Calculations on ZrTi2S3Se3 (P3m1, No. 156) (+4.5% uniaxial strain along [1-100], other dimensions held) with rev-vdW-DF2 yield a calculated band gap of 0.00 eV. With r²SCAN, we obtain for RuZrGe2Si2 (C2, No. 5) a calculated band gap of 0.00 eV. Experiment gives ZnGeN2 (Pna21) a band gap of 3.2 eV (powder, diffuse reflectance at room temperature). With PBE0@PBE, we obtain for ZnGeN2 (zinc germanium nitride) (P2_1/c, No. 14) a calculated band gap of 3.47 eV. With HSE06@PBE, we obtain for cubic sodium thioantimonate (-2% uniaxial strain along [111]) a calculated band gap of 2.98 eV. Calculations on NbTi5N6 (P-3m1, No. 164) with rev-vdW-DF2 yield a calculated band gap of 0.00 eV. With HSE06+D3(BJ), we obtain for Al2BiLaO6 (I-42m, No. 121) (at 1.5 GPa) a calculated band gap of 3.73 eV. Calculations on VTa3O10 (Amm2, No. 38) with WC yield a calculated band gap of 1.93 eV. Experimentally, TiO2 (anatase, I41/amd) has a band gap of 3.26 eV. With r2SCANh, we obtain for TiO2 (titanium dioxide) (Fd-3m, No. 227) a calculated band gap of 4.67 eV. Calculations on Zr2BaSrO6 (Pmm2, No. 25) with HSE06@PBE yield a calculated band gap of 5.13 eV. As measured, SiO2 (amorphous) has a band gap of 8.9 eV (approximate). With DFT-LDA, we obtain for β-tridymite silica a calculated band gap of 6.68 eV. As measured, unstrained Rh2O3 (I, R-3c) has a band gap of 1.4 eV. With HSE06@PBE, we obtain for Rh2O3 (R-3c) (-0.8% biaxial strain in the (0001) plane) a calculated band gap of 2.00 eV. When unstrained BiNiO3 (triclinic distorted perovskite, P-1) is measured, the band gap is 1.1 eV (powder, soft X-ray emission and absorption). With GGA-PBEsol, we obtain for BiNiO3 (bismuth nickelate) (R3c, No. 161) (-1% biaxial strain in the (0001) plane) a calculated band gap of 0.00 eV. In the lab, unstrained HfSiO4 (amorphous) shows a band gap of 6.0 eV. With GW (G₀W₀@LDA), we obtain for HfSiO4 (hafnium silicate) (F-43m, No. 216) (-1% biaxial strain in the (001) plane) a calculated band gap of 7.31 eV. Calculations on Al6Ni2WTi3 (P2/m, No. 10) with SCAN yield a calculated band gap of 0.00 eV. Calculations on NbZrSe4 (P-3m1, No. 164) with GGA-PBE yield a calculated band gap of 0.00 eV. Calculations on SnMg2GeO6 (R3, No. 146) with revPBE yield a calculated band gap of 2.95 eV. Calculations on CdPbS2 (P3m1, No. 156) (on the lattice of PbCdSe2) with DFT-LDA yield a calculated band gap of 1.09 eV. In the lab, ZrTiO4 (alloy, Pbcn) shows a band gap of 3.65 eV (diffuse reflectance at room temperature). Calculations on ZrTiO4 (zirconium titanate) (I-4m2, No. 119) with GGA-PBEsol yield a calculated band gap of 2.27 eV. In experiments on Ga0.75Al0.25As (alloy, F-43m), the band gap is 1.81 eV (film, 300 K, direct, reflectivity). With GGA-PBEsol, we obtain for AlGa3As4 (P3m1, No. 156) (+3.6% uniaxial strain along [0001], other dimensions held) a calculated band gap of 0.26 eV. With HSE, we obtain for TiSn3S7Se (P3m1) (-4.5% uniaxial strain along [11-20]) a calculated band gap of 0.33 eV. Calculations on SnSi2O6 (C2, No. 5) with GW (G₀W₀@PBE) yield a calculated band gap of 6.09 eV. With GGA-PBE, we obtain for Zn7S4Se3 (R3m) (R3m order with 14% unlike pairs) a calculated band gap of 1.46 eV. Calculations on SnAu2Ag (Pmm2, No. 25) (+1.2% uniaxial strain along [010]) with r2SCAN+rVV10 yield a calculated band gap of 0.00 eV. As measured, unstrained In2Ba3O6 (tetragonal, I4/mmm) has a band gap of 2.8 eV (powder). With GGA-PBEsol, we obtain for In2Ba3O6 (I4/mmm, No. 139) (-2.4% biaxial strain in the (100) plane, other dimensions held) a calculated band gap of 0.98 eV.